Computed values

1. TaNbO5 [C2/m], -2% uniaxial strain along [010]: DFT (PBE) energy relative to the unstrained cell 8.170 meV/atom, uniaxial stress, positive in tension -8.151 GPa
2. MgCdZnTe3 [P3m1]: HSE06@PBE computed smallest direct gap 1.612 eV
3. AlGaN2 [R3m, #160], (0001)-plane biaxial strain: +3%: DFT (PBE) computed band gap 2.12 eV
4. In2PSb [P3m1, #156], (10-10)-plane biaxial strain: -3.6%: RPBE density of states within about 0.2 eV of the Fermi level 0.050 states/eV per atom
5. WC-type MoN, -3% biaxial strain in (10-10), no Poisson relaxation: DFT (PBEsol) density of states within about 0.2 eV of the Fermi level 0.481 states/eV per atom, mean Fermi velocity 6.858 10⁵ m/s, energy relative to the unstrained cell 57.52 meV/atom, mean in-plane stress, positive in tension -33.36 GPa
6. NaInSe2 [R-3m], +1.2% uniaxial strain along [1-100]: HSE06@PBE computed band gap 1.76 eV
7. MgCdZnS3 [P3m1]: DFT-LDA computed band gap 0.49 eV
8. AlAu2GaSSe3 [P3m1, #156]: PBE+D3(BJ) formation energy -0.19 eV/atom
9. Ge3Ni3RuSi [Pm, #6]: DFT (r2SCAN) density 8.141 g/cm³, mean distance to the nearest neighbour 2.351 Å, lattice constant a 5.502 Å, lattice constant b 3.172 Å, lattice constant c 6.114 Å, β of the conventional cell 90.14 °
10. bcc Mo: DFT-LDA volume 15.2 Å³/atom; vs observed: volume = 15.59 Å³/atom (diffraction)
11. body-centered tetragonal OZn, under uniaxial strain of +1% in the [001] direction: SevenNet-l3i5 (machine-learned potential) (remark: without LO-TO splitting) highest zone-center phonon frequency 536 cm-1; vs observed: unstrained OZn (P63mc): highest zone-centre phonon = 551.7 cm⁻¹ (single crystal, 10 K, inelastic neutron scattering)
12. C2NbSi [Pm, #6], (001)-plane biaxial strain: +1.2%: DFT (r2SCAN) lattice constant a 6.002 Å, lattice constant b 3.247 Å, lattice constant c 12.50 Å, density 4.942 g/cm³, mean distance to the nearest neighbour 1.936 Å, shortest distance from Nb to its first shell of neighbours 2.036 Å